crystal  symmetry  case  experiment  functional  remark  result
Li<sub>4</sub>HCl<sub>3</sub>  No. 221  -  -  DFT (PBEsol)  -  mean electronic relative permittivity 3.244; long-wavelength refractive index (mean over directions) 1.801; birefringence (extraordinary less ordinary index) 0.000
antifluorite sodium sulfide  -  -2% biaxial strain in the (001) plane  unstrained Na2S (Fm-3m): volume 23.39 Å³/atom (diffraction)  MACE-MPA-0+D3(BJ) (machine-learned potential)  -  volume 21.9 Å³ per atom
AlB2-type TiB2  P6/mmm  -  -  DFT (PBEsol)  without LO-TO splitting  top optical phonon 901 cm⁻¹
silicon (Si)  -  -  bulk modulus 97.9 GPa (diamond anvil XRD)  DFT (PBEsol)  -  bulk modulus 94 GPa
YInN2  P-4m2  -  -  DFT (PBE)  -  elastic constant C13 98.29 GPa; elastic constant C33 131.6 GPa; elastic constant C44 44.64 GPa; Poisson's ratio (Hill average) 0.361; longitudinal speed of sound in a polycrystal 5.330 km/s; transverse speed of sound in a polycrystal 2.485 km/s
3C-SiC  F-43m  +2% uniaxial strain along [001], other dimensions held  unstrained SiC (3C, F-43m): smallest direct gap 6.0 eV (298 K)  mBJ  -  calculated smallest direct gap 5.478 eV
wurtzite zinc telluride  -  at 4.5 GPa  ZnTe (P63mc) at ambient pressure: volume 27.59 Å³/atom (diffraction)  PET-OMAD-S (machine-learned potential)  -  volume 25.9 Å³ per atom
antifluorite sodium selenide  -  -  -  DFT (PBE)  -  calculated smallest direct gap 2.124 eV
ordered Cd<sub>0.5</sub>Zn<sub>0.5</sub>S  No. 115  -  -  DFT (r2SCAN)  -  mean electron mass 0.17 electron masses
cubic AgCs$_2$PCl$_6$  Fm$\bar{3}$m  -  -  DFT (r2SCAN)  -  calculated smallest direct gap 2.229 eV
aluminum nitride (AlN)  -  -1.5% biaxial strain in the (0001) plane  unstrained AlN (P63mc): band gap 5.9 eV  HSE06@PBE  -  calculated smallest direct gap 5.871 eV
Al3P2N  Imm2  -  -  PET-MAD-S 1.6 (machine-learned potential)  -  bulk modulus 110 GPa
zinc selenide (ZnSe)  -  -  volume 22.55 Å³/atom (diffraction)  r2SCAN+rVV10  -  volume 22.4 Å³ per atom
B2NP  P-4m2  +3% uniaxial strain along [001]  -  DFT (r2SCAN)  -  energy relative to the unstrained cell 11.36 meV/atom; uniaxial stress, positive in tension 14.30 GPa
YScGaN3  P3m1  -0.75% biaxial strain in the (0001) plane  -  DFT (PBEsol)  -  elastic constant C13 105.7 GPa; elastic constant C33 395.7 GPa; elastic constant C44 81.70 GPa; energy relative to the unstrained cell 1.970 meV/atom; mean in-plane stress, positive in tension -3.390 GPa; Poisson's ratio (Hill average) 0.312
ZrRuNiSi<sub>2</sub>  No. 119  -  -  PET-OMAD-S (machine-learned potential)  -  shear modulus (Hill average) 85.96 GPa; Young's modulus (Hill average) 222.6 GPa; elastic constant C11 255.6 GPa; elastic constant C12 148.0 GPa; elastic constant C13 128.7 GPa; elastic constant C33 308.0 GPa